compound; symmetry; system; method; remark; result; experiment
LaY2HfO; P4/mmm; -; DFT (PBEsol); -; "C33 133.3 GPa; C44 53.06 GPa; direction-averaged ωp 3.643 eV; ħω_p,ab 3.508 eV; Drude plasma frequency for light polarized along c 3.898 eV; product of resistivity and electron mean free path, averaged over directions 13.51 10⁻¹⁶ Ω m²"; -
monoclinic Co2Fe3; C2/m; ε_biax = +1.2% in the (001) plane; DFT (PBEsol); -; total magnetic moment per atom 2.24 Bohr magnetons per atom; -
Ge2N2O; I4/mmm; -; DFT (LDA); -; electronic DOS in a window of about ±0.2 eV centered on the Fermi energy 0.137 states/eV per atom; -
cubic Ta2CrCu; Fm-3m; -; MACE-MPA-0 (machine-learned potential); -; "longitudinal sound velocity vl (polycrystalline) 5.058 km s⁻¹; vt (polycrystal) 2.292 km s⁻¹; elastic Debye temperature θD 312.9 K"; -
monoclinic La3YO8; Cm; -; DFT (PBEsol); -; incompressibility 134 GPa; -
LiCuInAlTe4; I-4; -; DFT (r2SCAN); -; "unit-cell parameter a 6.197 Å; unit-cell parameter c 12.51 Å; theoretical density 4.995 g/cm³; mean nearest-neighbour (NN) spacing 2.651 Å; shortest bond length from Cu to its first coordination sphere 2.607 Å; longest center-to-vertex distance in the Cu coordination polyhedron 2.607 Å"; -
tetragonal Ta3W2Mo; P4/mmm; -; HSE03; -; electronic DOS in a window of about ±0.2 eV centered on the Fermi energy 0.683 states/eV per atom; -
tetragonal HfAgGa2; P4/mmm; -; SCAN; -; electronic DOS in a window of about ±0.2 eV centered on the Fermi energy 0.297 states/eV per atom; -
Mg3Zn3SiO8; C2/m; -; DD-RSH-CAM; -; calculated minimum direct band gap 6.223 eV; -
Ti6PdPt; Pm-3; +2.25% biaxial strain in the (110) plane; hybrid DFT (HSE06); without LO-TO splitting; highest Γ-point phonon frequency 303 cm-1; -
ilmenite-type CaPbO3; -; -; DFT (LDA); -; mean atomic volume 13.8 Å3/atom; -
orthorhombic PdSe2F; C222_1; -; HISS; -; calculated bandgap energy 0.00 eV; -
tetragonal TaWRu4Rh2; P4/mmm; -; PET-OMat-S (machine-learned potential); -; incompressibility 272 GPa; -
C49 TiSi2; Cmcm; +1% biaxial strain in the (100) plane; HISS; -; mean atomic volume 14.0 Å3/atom; unstrained TiSi2 (Fddd): volume = 14.14 Å³/atom (diffraction)
rhombohedral ordered Mg0.5Hg0.5S; R3m; pressurized to 1 GPa; PBEsol0; -; calculated bandgap energy 2.32 eV; -
antifluorite Rh2As; -; -; r2SCAN+SOC; -; mean atomic volume 15.4 Å3/atom; -
monoclinic Al2S3; C2/m; -; PET-OMat-S (machine-learned potential); without LO-TO splitting; highest Γ-point phonon frequency 462 cm-1; -
orthorhombic ScGaAlN3; Imm2; under uniaxial strain of +1.5% in the [010] direction; DFT (r2SCAN); -; mean atomic volume 9.9 Å3/atom; -
orthorhombic ordered Zn0.5Hg0.5S; Pmn2_1; -; PET-OMAD-S (machine-learned potential); -; "GH 16.26 GPa; Hill Young's modulus EH 44.53 GPa; frequency of the highest optical mode at Γ in the computed cell 324.7 cm-1; ZnS–HgS mixing energy (P42/mnm endmembers as reference) 32.30 meV atom⁻¹; isotropic Poisson ratio (VRH) 0.370; longitudinal sound velocity vl (polycrystalline) 3.647 km s⁻¹"; -
orthorhombic ordered Sn0.1Ge0.3Si0.6; Imm2; ε_biax = +3% in the (100) plane; PET-MAD-S 1.6 (machine-learned potential); without LO-TO splitting; highest Γ-point phonon frequency 465 cm-1; -
ScSn2TaO6; Amm2; -; DFT (PBEsol); -; calculated bandgap energy 2.21 eV; -
monoclinic Mg3TaNb2N6; C2/m; -; TM; -; electronic DOS in a window of about ±0.4 eV centered on the Fermi energy 0.330 states/eV per atom; -
tetragonal ordered Mg0.25Zn0.75S; P-4m2; -; PET-OMAD-S (machine-learned potential); -; mean atomic volume 20.0 Å3/atom; -
monoclinic TlCu3S2; C2/m; -; hybrid DFT (HSE06); -; formation energy per atom -0.33 eV/atom; formation enthalpy = -145.8 kJ/mol, or -0.2519 eV/atom (298 K, EMF)
Cu4Zr2Se3S3; Cm; -4.5% biaxial strain in the (001) plane, other dimensions held; DFT (PBEsol); -; "strain-induced change in total energy 41.63 meV atom⁻¹; mean in-plane normal stress in the tension-positive convention -8.412 GPa"; -
tetragonal Cs4OCl2; I4/mmm; -; N12; without LO-TO splitting; highest Γ-point phonon frequency 219 cm-1; -
orthorhombic Zn2CdHgS3Se; Amm2; ε_biax = +0.75% in the (100) plane; hybrid DFT (HSE06); -; mean atomic volume 23.7 Å3/atom; -
monoclinic Zr3TaSi4; Pm; -; MACE-MPA-0 (machine-learned potential); -; mean atomic volume 17.0 Å3/atom; -
Te2AsPI2; Pm; -; DSH; -; calculated bandgap energy 1.23 eV; -
hexagonal RuW3CN3; P-6m2; -; BEEF-vdW; -; mean atomic volume 10.4 Å3/atom; -
orthorhombic La4Zn4Ge2InSn; Imm2; -; DFT (PBEsol); doubtful: the cell and its end members may not have kept one structure; La2Zn2GeSn–La2Zn2GeIn mixing energy (P-6m2 endmembers as reference) 4.805 meV atom⁻¹; -
tetragonal MgCu; P4/mmm; -; DFT (LDA); -; "electronic DOS in a window of about ±0.4 eV centered on the Fermi energy 0.295 states/eV per atom; direction-averaged ωp 8.635 eV; ħω_p,ab 8.630 eV; Drude plasma frequency for light polarized along c 8.645 eV; product of resistivity and electron mean free path, averaged over directions 8.202 10⁻¹⁶ Ω m²; bulk resistivity × MFP, basal plane 8.196 10⁻¹⁶ Ω m²"; -